Calculated properties

| Crystal | Symmetry | System | Functional | Remark | Result | observed |
|---|---|---|---|---|---|---|
| HfZrO4 | Cmmm | (010) surface, 13.8 Å film | HSE06@PBE | - | CBM depth below vacuum 3.15 eV | - |
| GeTeSe | - | 2D slab | PBEsol | - | mean density of states in a window of roughly ±0.4 eV centred on EF 0.486 states/eV per atom | - |
| Ti2Co3Al3 | P-4m2, #115 | - | PBE | - | mean density of states in a window of roughly ±0.4 eV centred on EF 0.985 states/eV per atom | - |
| t-HfO2 | - | (100) face, slab thickness = 7.2 Å | PW91 | - | CBM depth below vacuum 2.09 eV | HfO2 (phase not stated): electron affinity 2.5 eV |
| orthorhombic MnP | Pnma, #62 | (001) face, slab thickness = 5.8 Å | PBE | - | E_surf 1.96 J/m² | - |
| HfZrTi2Si8 | Cm, #8 | - | r2SCAN | - | mean density of states in a window of roughly ±0.4 eV centred on EF 0.258 states/eV per atom; alloy formation enthalpy from the Amm2 parent compounds HfTiSi4 and ZrTiSi4 0.345 meV per atom | - |
| HfSiO4 | I41/amd | (110) surface, 4.6 Å film | PBEsol | - | CBM depth below vacuum 3.64 eV | - |
| wurtzite BeO | P6_3mc, #186 | (10-10) face, slab thickness = 9.3 Å | HSE06@PBE | - | IP 8.41 eV | - |
| Ga2Al3P3As2 | Cm | (010) surface, 7.8 Å film | PBEsol | - | CBM depth below vacuum 4.32 eV | - |
| GdLuO3 | P3m1, #156 | - | MACE-MPA-0 (machine-learned potential) | - | polycrystalline shear modulus in the Voigt-Reuss-Hill approximation 36.68 GPa; aggregate Young's modulus Y (VRH) 101.8 GPa; c11 251.4 GPa; c12 154.4 GPa; c13 101.6 GPa; c33 187.2 GPa | - |
| BaHg | Pm-3m, #221 | (110) face, slab thickness = 17.3 Å | r2SCAN | doubtful: it includes the strain energy of another functional's geometry | E_surf 0.48 J/m² | - |
| K3BaSe2Cl | P4/mmm, #123 | I substitutional on Cl, 1 of 4 replaced | r2SCAN | - | lattice parameter a 6.582 Å; c 6.490 Å; average distance from the dopant site to its 6 nearest neighbors 3.427 Å; lattice volume change on a per-atom basis 2.265 % | - |
| RhPd | P4/mmm, #123 | (110) face, slab thickness = 9.6 Å | PBE | doubtful: it includes the strain energy of another functional's geometry | E_surf 2.00 J/m² | - |
| Hf3S5Se | - | As substituting for S (site 1 of 2) in a sheet, 20% As | r2SCAN | doubtful | total spin moment ms of the cell 0.360 μ_B; highest spin moment of any atom 0.101 μ_B | - |
| YSc3InN5 | Cm, #8 | - | PET-OMAD-S (machine-learned potential) | - | V/N 12.1 Å^3/atom | - |
| ScTaInC | P-6m2 | neutral C vacancy, 32-atom cell, from the pure elements | PBE | - | ΔEf 3.01 eV | - |
| HfScW2Mo2 | Imm2, #44 | - | PBEsol | - | formation energy from the elements -0.06 eV atom⁻¹ | - |
| Sr2HfZrO6 | I4/m, #87 | (100) face, slab thickness = 5.7 Å | PW91 | doubtful: it includes the strain energy of another functional's geometry | E_surf 1.14 J/m² | - |
| Sc2Te3 | R-3m | - | PBE+D3(BJ) | - | V/N 28.4 Å^3/atom | Sc2Te3 (Fddd): volume 29.41 Å³/atom (298 K, diffraction) |
| L12 Fe3Pt | Pm-3m, #221 | (111) face, slab thickness = 8.6 Å | PBE | - | net spin moment 2.21 μB/atom | - |
| WCrSi4 | C2/m, #12 | (100) face, slab thickness = 7.7 Å | PBE | doubtful: it includes the strain energy of another functional's geometry | E_surf 2.32 J/m² | - |
| B1 ZrN | - | O substitutional on N, 1 of 16 replaced | PBEsol | - | substitution energy -1.43 eV | - |
| Hf2ZrTiO8 | I-42m, #121 | neutral O vacancy (4-fold site), supercell size: 24 atoms, reference: pure elements | PBEsol | - | ΔEf 5.71 eV | - |
| Co2FeAl | Fm-3m | - | PBEsol | doubtful: the average over energy may be far from the value at the Fermi level itself, and can even change the other way | spin polarization around the Fermi energy -4.14 % | - |
| Sc3AlIn2N6 | C2/m, #12 | - | PET-OMat-S (machine-learned potential) | - | polycrystalline shear modulus in the Voigt-Reuss-Hill approximation 118.4 GPa; aggregate Young's modulus Y (VRH) 292.4 GPa; ω_max(Γ) of the simulation cell 633.5 1/cm; alloy formation enthalpy from the C2/m parent compounds ScInN2 and ScAlN2 14.70 meV per atom; Hill-averaged Poisson ratio 0.235; longitudinal wave speed cL in a polycrystal 7.735 km s⁻¹ | - |
| akimotoite (MgSiO3) | R-3, #148 | (11-20) face, slab thickness = 9.4 Å | PBEsol | - | CBM depth below vacuum 2.92 eV | - |
| BeNi | - | (110) surface slab, thickness ≈ 11 Å, Ti substituted for the outermost Be | PBEsol | - | calculated bandgap energy 0.00 eV | - |
| GaSe | - | 2D slab | PBE | - | IP 5.81 eV | - |
| O3-NaCoO2 | R-3m, #166 | (11-20) face, slab thickness = 10.1 Å | r²SCAN+rVV10 | - | CBM depth below vacuum 3.16 eV | - |
| In3GaSe2S2 | P3m1, #156 | As substitutional on Se (site 1 of 2), 1 of 8 replaced | PET-MAD-S 1.6+D3(BJ) (machine-learned potential) | - | substitution energy 1.64 eV | - |
| PtFe | - | (110) surface slab, thickness t ≈ 8 Å | PBEsol | - | E_vac − EF 5.07 eV | - |
| WSi2 | - | (110) surface slab, thickness t ≈ 9 Å | PBEsol | - | mean density of states in a window of roughly ±0.2 eV centred on EF 0.483 states/eV per atom | - |